Simulation summary

cubic AgAu₂In [F-43m, #216] by GGA-PBEsol -> density 14.32 g/cm³, mean distance to the nearest neighbour 2.853 Å, lattice constant a 6.589 Å, mean distance from the Au site to its 8 nearest neighbours 2.853 Å
perovskite NaSbO3 [Pnma] by GGA-PBEsol -> density 5.577 g/cm³, mean distance to the nearest neighbour 2.052 Å, lattice constant a 5.487 Å, lattice constant b 7.719 Å, lattice constant c 5.420 Å, mean distance from the Sb site to its 6 nearest neighbours 1.996 Å; vs observed: a = 5.438, b = 7.662, c = 5.382 Å (diffraction, on the paper's own axes); NaSbO3 (brizziite, R-3): density = 4.82 g/cm³ (specific gravity)
orthorhombic calcium titanate (CaTiO₃) [Pnma, #62] by LDA -> density 4.203 g/cm³, mean distance to the nearest neighbour 2.008 Å, lattice constant a 5.398 Å, lattice constant b 7.527 Å, lattice constant c 5.288 Å, mean distance from the Ti site to its 6 nearest neighbours 1.939 Å; vs observed: density = 4.1 g/cm³ (293 K), a = 5.436, b = 7.639, c = 5.379 Å (298 K, diffraction, on the paper's own axes)
monoclinic SiGe₂P₄ [P2₁/m, #11] by GGA-PBE -> density 3.024 g/cm³, mean distance to the nearest neighbour 2.307 Å, lattice constant a 9.910 Å, lattice constant b 3.800 Å, lattice constant c 9.926 Å, β of the conventional cell 119.1 °
SiO2 [P6222] by r²SCAN -> density 2.433 g/cm³, mean distance to the nearest neighbour 1.609 Å, lattice constant a 5.062 Å, lattice constant c 5.544 Å, shortest distance from Si to another atom 1.609 Å; vs observed: density = 2.53 g/cm³ (β-quartz, high-temperature form), a = 5.01, c = 5.47 Å (β-quartz)
Au4PbP10 [R3m] by GGA-PBEsol -> density 7.157 g/cm³, mean distance to the nearest neighbour 2.288 Å, lattice constant a 7.542 Å, lattice constant c 18.44 Å, mean distance from the Au site to its first shell of neighbours 2.371 Å
rhombohedral alumina (Al₂O₃) [R3m, #160] by GGA-PBE -> density 3.657 g/cm³, mean distance to the nearest neighbour 1.880 Å, lattice constant a 3.030 Å, lattice constant c 17.46 Å, shortest distance from Al to another atom 1.750 Å; vs observed: Al2O3 (phase not stated): density = 3.97 g/cm³ (298 K, fibers)
orthorhombic TiZr₂VSi₄ [Pmm2, #25] by GGA-PBE -> density 5.122 g/cm³, mean distance to the nearest neighbour 2.598 Å, lattice constant a 3.710 Å, lattice constant b 7.566 Å, lattice constant c 4.546 Å, mean distance from the V site to its 12 nearest neighbours 2.780 Å
hexagonal boron arsenide (BAs) [P6₃/mmc, #194] by GGA-PBE -> density 5.665 g/cm³, mean distance to the nearest neighbour 2.325 Å, lattice constant a 3.268 Å, lattice constant c 5.435 Å, shortest distance from B to another atom 2.325 Å; vs observed: BAs (zincblende, F-43m): density = 5.22 g/cm³ (300 K)
trigonal HgBiS₂ [P3m1, #156] by rev-vdW-DF2 -> density 6.280 g/cm³, mean distance to the nearest neighbour 2.700 Å, lattice constant a 4.535 Å, lattice constant c 7.031 Å, mean distance from the Hg site to its 4 nearest neighbours 2.720 Å
tetragonal zirconium silicon telluride (ZrSiTe) [P4/nmm, #129] by PBE+D3(BJ) -> density 6.594 g/cm³, mean distance to the nearest neighbour 2.767 Å, lattice constant a 3.690 Å, lattice constant c 9.134 Å, mean distance from the Si site to its 8 nearest neighbours 2.704 Å; vs observed: density = 6.309 g/cm³ (tetragonal, X-ray density from lattice parameters), a = 3.69, c = 9.56 Å (PbFCl type, X-ray diffraction)
hexagonal HfCu [P-6m2, #187] by GGA-PBE -> density 11.34 g/cm³, mean distance to the nearest neighbour 2.809 Å, lattice constant a 3.063 Å, lattice constant c 4.365 Å, mean distance from the Hf site to its 12 nearest neighbours 2.936 Å
cubic perovskite CsCdF3 [Pm-3m] by GGA-PBEsol -> density 5.668 g/cm³, mean distance to the nearest neighbour 2.413 Å, lattice constant a 4.458 Å, mean distance from the Cd site to its 6 nearest neighbours 2.229 Å; vs observed: density = 5.639 g/cm³ (perovskite (cubic), 298 K, X-ray), a = 4.47 Å
tetragonal Sr₃Nb₂SnO₉ [P4/mmm, #123] by GGA-PBEsol -> density 5.991 g/cm³, mean distance to the nearest neighbour 2.178 Å, lattice constant a 4.027 Å, lattice constant c 12.16 Å, mean distance from the Nb site to its 6 nearest neighbours 2.015 Å
cassiterite (tin dioxide) by LDA -> density 6.993 g/cm³, mean distance to the nearest neighbour 2.047 Å, lattice constant a 4.730 Å, lattice constant c 3.199 Å, mean distance from the Sn site to its 6 nearest neighbours 2.055 Å; vs observed: density = 6.9 g/cm³ (cassiterite, average for mineral), a = 4.74, c = 3.187 Å (powder, room-temperature XRD)
hexagonal ordered In₀.₅Ga₀.₅Te [P-6m2, #187] by PBE+D3(BJ) -> density 5.635 g/cm³, mean distance to the nearest neighbour 2.690 Å, lattice constant a 4.182 Å, lattice constant c 17.11 Å, mean distance from the Te site to its 3 nearest neighbours 2.768 Å
MnNiCo6 [P4/mmm] by LDA (remark: doubtful) -> density 9.826 g/cm³, mean distance to the nearest neighbour 2.401 Å, lattice constant a 3.406 Å, lattice constant c 6.807 Å, mean distance from the Ni site to its 12 nearest neighbours 2.414 Å
monoclinic SnSi₂ [Cm, #8] by GGA-PBEsol -> density 3.980 g/cm³, mean distance to the nearest neighbour 2.458 Å, lattice constant a 17.90 Å, lattice constant b 4.094 Å, lattice constant c 8.178 Å, β of the conventional cell 103.0 °
rhombohedral Cs₂CdTe₂O₆ [R-3m, #166] by GGA-PBEsol -> density 5.532 g/cm³, mean distance to the nearest neighbour 2.136 Å, lattice constant a 6.046 Å, lattice constant c 20.75 Å, mean distance from the Te site to its 3 nearest neighbours 1.883 Å
Sr2ZrRuO6 [P4/mmm] by GGA-PBE -> density 5.755 g/cm³, mean distance to the nearest neighbour 2.176 Å, lattice constant a 5.733 Å, lattice constant c 4.069 Å
LuV [R-3m] by GGA-PBEsol (remark: not the ground state) -> density 9.459 g/cm³, mean distance to the nearest neighbour 2.944 Å, lattice constant a 3.142 Å, lattice constant c 13.91 Å, mean distance from the Lu site to its 12 nearest neighbours 3.043 Å
Ca3BiPO7 [I4mm] by GGA-PBE -> density 4.441 g/cm³, mean distance to the nearest neighbour 1.982 Å, lattice constant a 3.654 Å, lattice constant c 26.45 Å, mean distance from the P site to its 6 nearest neighbours 1.768 Å
monoclinic CoNi₂Pd [P2/m, #10] by GGA-PBEsol -> density 10.10 g/cm³, mean distance to the nearest neighbour 2.533 Å, lattice constant a 4.376 Å, lattice constant b 2.565 Å, lattice constant c 4.392 Å, β of the conventional cell 109.4 °
Bi2O2S [R-3m] by PBE+D3(BJ) -> density 8.256 g/cm³, mean distance to the nearest neighbour 2.432 Å, lattice constant a 3.750 Å, lattice constant c 23.89 Å, mean distance from the S site to its 6 nearest neighbours 2.927 Å